First-principles data

1. Cd₂Sn₂AsSb₃ in C2, +3% [100] uniaxial strain, lateral dimensions fixed: GAM (remark: without LO-TO splitting) highest zone-center phonon 167 cm⁻¹
2. MgLaAuGe2 in I-4m2: PET-MAD-S 1.6 (machine-learned potential) (remark: without LO-TO splitting) highest zone-center phonon 263 cm⁻¹
3. MgBeSbH in P3m1: hybrid DFT (HSE06) (remark: without LO-TO splitting) highest zone-center phonon 1664 cm⁻¹
4. GaAl₂PAs₂ in P3m1: DFT (PBEsol) (remark: without LO-TO splitting) highest zone-center phonon 420 cm⁻¹
5. La₂Ag₃AuSi₄ in C222: PET-MAD-S 1.6 (machine-learned potential) (remark: without LO-TO splitting) highest zone-center phonon 391 cm⁻¹
6. ZrTi2MoGe2 in P4mm: PET-OMat-S (machine-learned potential) (remark: without LO-TO splitting) highest zone-center phonon 344 cm⁻¹
7. Ni₃PdGa₈ in Pm3̄m: DFT (PBEsol) (remark: without LO-TO splitting) highest zone-center phonon 239 cm⁻¹
8. titanium monotelluride (TiTe) in I4₁md, cell parameters taken from HfTe: rev-vdW-DF2 (remark: without LO-TO splitting) highest zone-center phonon 206 cm⁻¹
9. MgZrIrGa in F4̄3m: SG4 (remark: without LO-TO splitting) highest zone-center phonon 317 cm⁻¹
10. LiSrP in P-6m2: DFT-LDA (remark: without LO-TO splitting) highest zone-center phonon 449 cm⁻¹
11. dimolybdenum nitride (Mo₂N) in P3̄1m: hybrid DFT (HSE06) (remark: without LO-TO splitting) highest zone-center phonon 640 cm⁻¹
12. SnIrF₆ in R3̄: DFT (PBEsol) (remark: without LO-TO splitting) highest zone-center phonon 508 cm⁻¹
13. Cs₂N₃Br in P4/mbm: DFT (PBEsol) (remark: without LO-TO splitting) highest zone-center phonon 2160 cm⁻¹
14. MgNbPt₂ in P4/mmm: DFT (PBEsol) (remark: without LO-TO splitting) highest zone-center phonon 300 cm⁻¹
15. indium niobate (InNbO₄) in Cmcm: DFT (r2SCAN) (remark: without LO-TO splitting) highest zone-center phonon 902 cm⁻¹; vs expt.: InNbO4 (P2/c): highest zone-centre phonon 817 cm⁻¹ (powder, Raman spectroscopy)
16. SrRh₂B₂N in I4/mmm: optPBE-vdW (remark: without LO-TO splitting) highest zone-center phonon 1150 cm⁻¹
17. cubic perovskite BaMoO3 in Pm-3m, -1% uniaxial strain along [001]: DFT (r2SCAN) (remark: without LO-TO splitting) highest zone-center phonon 562 cm⁻¹
18. ZnCd₂HgS₄ in P4̄2m: PET-OMat-S (machine-learned potential) (remark: without LO-TO splitting) highest zone-center phonon 280 cm⁻¹
19. LaAl₄AgS₈ in R3m: DFT (r2SCAN) (remark: without LO-TO splitting) highest zone-center phonon 461 cm⁻¹
20. RuSn2 in I4/mcm, +1.6% biaxial strain in the (100) plane, other dimensions held: DFT (r2SCAN) (remark: without LO-TO splitting) highest zone-center phonon 210 cm⁻¹
21. Rh₅Cu in P4/mmm, under an applied pressure of 12 GPa: PET-OMat-S (machine-learned potential) (remark: without LO-TO splitting) highest zone-center phonon 271 cm⁻¹
22. YCu₂GeAs in I4mm, cell parameters taken from YRu₂GeAs: MACE-MPA-0 (machine-learned potential) (remark: without LO-TO splitting) highest zone-center phonon 237 cm⁻¹
23. CuInSiS4 in I-4: PET-OMAD-S+D3(BJ) (machine-learned potential) (remark: without LO-TO splitting) highest zone-center phonon 526 cm⁻¹
24. BaRh₂Sb₂ in I4/mmm: DFT (PBEsol) (remark: without LO-TO splitting) highest zone-center phonon 222 cm⁻¹
25. palladium dioxide (PdO₂) in R3̄m: rVV10 (remark: without LO-TO splitting) highest zone-center phonon 548 cm⁻¹
26. Mg2SnPbS2Se2 in Cm, +1% uniaxial strain along [001]: DFT (PBEsol) (remark: without LO-TO splitting) highest zone-center phonon 257 cm⁻¹
27. Ba₃Sb₂O₈ in R3̄m, -1.2% equibiaxial strain in (0001): PET-OMat-S (machine-learned potential) (remark: without LO-TO splitting) highest zone-center phonon 747 cm⁻¹
28. LaLu₃N₂Se₂F₂ in Cm, +1% equibiaxial strain in (010), other strain components zero: DFT (r2SCAN) (remark: without LO-TO splitting) highest zone-center phonon 591 cm⁻¹
29. Ti₄ZrC₄ in I4/m: GFN1-xTB (tight binding) (remark: without LO-TO splitting) highest zone-center phonon 575 cm⁻¹
30. SnZr₂S₃Se₃ in P3m1: rVV10 (remark: without LO-TO splitting) highest zone-center phonon 311 cm⁻¹
31. Mo₃Ag in P2/m: WC (remark: without LO-TO splitting) highest zone-center phonon 239 cm⁻¹
32. La3P2O in Immm: DFT (r2SCAN) (remark: without LO-TO splitting) highest zone-center phonon 287 cm⁻¹